DFT results

formula	space group	case	functional	result	experimental value
trigonal Tl2SnP2S6	P-3m1	-	HSE06	calculated E_g 1.04 eV	-
rhombohedral ordered Hf0.75Zr0.25N	R-3m	spin-orbit: if heavy	the Boltzmann equation for a metal (r2SCAN, scaled by Ziman's formula, with PBEsol's spin-orbit correction)	electrical resistivity due to phonon scattering at 77 K in the Ziman approximation, using r2SCAN with any correction for spin-orbit interaction 2.48 micro-ohm cm	-
(001) orthorhombic PbZrS3 surface	Pnma	-	r2SCAN+rVV10	ionization potential (IP) 5.92 eV	-
tetragonal CaMn2Ge2	I4/mmm	-	r2SCAN	mean atomic volume 18.9 Å³/atom	volume = 18.92 Å³/atom (diffraction)
Sc4TaN5	Immm	-	r2SCAN	B_0 242 GPa	-
orthorhombic SrAg2	Imma	-	phonons alone in r2SCAN, at 300 K	electron MFP at 300 K (r²SCAN, incl. SOC correction if any) 19.2 nm; phonon-limited electrical resistivity at 300 K (r2SCAN, including any spin-orbit correction) 10.16 micro-ohm cm	-
CaBi2	Cmcm	-	r2SCAN	G-modulus 19 GPa; elastic modulus (E) 50 GPa	-
Ga4GeSb2Te	I-4	temperature: 900, bands: hse06, carriers: electrons, doping: 19	strained cells' levels (r2SCAN, without spin-orbit coupling)	electron deformation potential 6.7 eV	-
Ruddlesden–Popper Ba3Sn2O7	-	-	r2SCAN+rVV10	indirect-exciton binding energy E_b with phonon screening included 0.0491 eV; phonon-screened binding energy E_b of the lowest-energy exciton 0.0491 eV; lowest-exciton radius r_exc including lattice polarization 9.5 Å; relative reduction in binding energy of the lowest exciton (direct or indirect) due to ionic screening 81 %; energy below which phonons contribute 90% of the ionic screening 87 meV	-
monoclinic Nb2Te2S	P2_1/m	-	PBEsol with the coupling to phonons, with spin-orbit coupling	γ (with SOC) 7.45 mJ/(mol K²)	-
(111) cubic ZrOSe surface	P2_13	-	r2SCAN	E_surf 0.72 J m⁻²	-
tetragonal KCa2LaF8	I4/mmm	-	r2SCAN	largest principal value of the r2SCAN BTE lattice thermal conductivity tensor at 300 K 3.04 W/(m·K)	-